Computed values

Formula	Space group	Case	Method	Electron work function [eV]	measured
O<sub>4</sub>TiV (100) surface	Cmmm	9.8 Å thin film	GGA-PBE	5.95	-
CoIrSi<sub>2</sub> (001) surface	P2<sub>1</sub>	4.6 Å thin film	GGA-PBE	4.71	-
Mo	Im-3m	(110) surface, 6.6 Å film	r²SCAN	4.71	work function 4.95 eV ((110) face)
fcc gold (111) surface	-	16.8 Å thin film	LDA	5.51	work function 5.3 eV (single crystal, (111) face)